DFT results

Calculations on Nb2W3Mo4 (P-3m1) (+1% biaxial strain in the (0001) plane) with GGA-PBEsol yield a volume per atom of 16.0 A^3/atom.

Calculations on SnAg (Pmma, orthorhombic) with HSEsol+SOC yield a D(E) averaged from about 0.2 eV below to about 0.2 eV above E$_F$ of 0.278 states/eV per atom and an average band velocity magnitude at E$_F$ of 11.36 10⁵ m/s.

Calculations on AlCo$_2$Si (Fm$\bar{3}$m, cubic) ((110) in-plane biaxial strain of +0.8%) with vdW-DF2 yield a D(E) averaged from about 0.2 eV below to about 0.2 eV above E$_F$ of 0.341 states/eV per atom, an average band velocity magnitude at E$_F$ of 5.427 10⁵ m/s, a spin polarisation near the Fermi level of 48.70 %, a maximum spin magnetic moment on a single atom of 0.625 μB, an elastic strain energy of 1.366 meV/atom and a mean in-plane stress (negative in compression) of 2.322 GPa.

With HSE, we obtain for BiAuCa$_2$ (Fm$\bar{3}$m, cubic) ((001) in-plane biaxial strain of -2.25%) a calculated density of 7.594 g cm⁻³, an average nearest-neighbour interatomic distance of 3.257 Å, a minimum first-shell coordination distance d$_{min}$ of Au of 3.257 Å, a distance from Au to its farthest first-shell neighbor of 3.257 Å and a lattice strain perpendicular to the (001) planes of 0.968 %.

With B3PW91, we obtain for Mg3Zn2HgS6 (P3m1) a computed E$_{gap}$ of 2.58 eV.

Calculations on hexagonal gallium phosphide (+0.8% strain applied along the [11$\bar{2}$0] axis) with PET-MAD-S 1.6 (machine-learned potential) yield a volume per atom of 20.3 A^3/atom. Experiment gives unstrained GaP (F-43m) a volume of 20.24 Å³/atom (diffraction).

Calculations on Ti$_3$O (R$\bar{3}$c, rhombohedral) (with the lattice vectors of Zr$_3$O) with GGA-PBEsol yield a D(E) averaged from about 0.2 eV below to about 0.2 eV above E$_F$ of 0.805 states/eV per atom.

Calculations on In₂GaAlP₄ (#8) with GGA-PBEsol (remark: doubtful) yield an ε$_∞$ (isotropic average) of 10.27 and a directionally averaged long-wavelength refractive index of 3.204.

Calculations on InAuBa$_2$O$_4$ (P4/mmm, tetragonal) with DFT-LDA yield a computed E$_{gap}$ of 1.38 eV.

Calculations on IrLiRb$_2$Br$_6$ (P$\bar{3}$m1, trigonal) ((11$\bar{2}$0) in-plane biaxial strain of +2.4%, no out-of-plane cell relaxation) with GGA-PBEsol (remark: without LO-TO splitting) yield a highest phonon wavenumber at q = 0 (without LO–TO splitting) of 257 cm⁻¹.

Calculations on LuKO$_2$ (P6$_3$/mmc, hexagonal) with r²SCAN yield a hole effective mass m$_h$* harmonically averaged over directions of 1.303 m₀.

Calculations on HgCdSeTe (Pm, monoclinic) (-1.6% strain applied along the [001] axis) with sX-LDA yield a computed lowest direct band-gap energy E$_{dir}$ of 0.269 eV.